1. CN<sub>4</sub>TiW<sub>4</sub> (P3m1): PBE average volume per atom 10.3 A^3/atom
2. Cu3SSe2 (P3m1): SevenNet-l3i5 (machine-learned potential) average volume per atom 19.0 A^3/atom
3. Br<sub>3</sub>CdRb (Pm-3m): r2SCAN average volume per atom 33.4 A^3/atom
4. ordered Ba<sub>0.5</sub>Sr<sub>0.5</sub>HfO<sub>3</sub> (Pmm2), +3% biaxial strain in the (100) plane: PBE (remark: doubtful) longest Sr–X distance (X = first-shell neighbor) 3.295 angstrom
5. ordered Zr<sub>0.75</sub>Ti<sub>0.25</sub>Zn<sub>2</sub> (R3m), +2.25% uniaxial strain along [0001]: r2SCAN average volume per atom 16.2 A^3/atom
6. In2PtBi2 (C2/c), +3.6% biaxial strain in the (001) plane, other dimensions held: PET-OMat-S (machine-learned potential) energy difference ΔE with respect to the unstrained lattice 20.67 meV atom⁻¹, average in-plane normal stress (+ tensile, − compressive) 2.981 GPa
7. orthorhombic F<sub>2</sub>Sn: PBE average volume per atom 19.3 A^3/atom; vs observed: volume = 18.11 Å³/atom (diffraction)
8. TiCrCN (P4/mmm): PBE (remark: not the ground state) density of states within about 0.2 eV of the Fermi energy 0.571 states/eV per atom, Fermi-surface average of v<sub>F</sub> 3.029 10⁵ m/s, spin polarization near the Fermi level 53.70 %, shear modulus (VRH average) 172.9 GPa, aggregate Young's modulus Y (VRH) 419.0 GPa, C11 468.5 GPa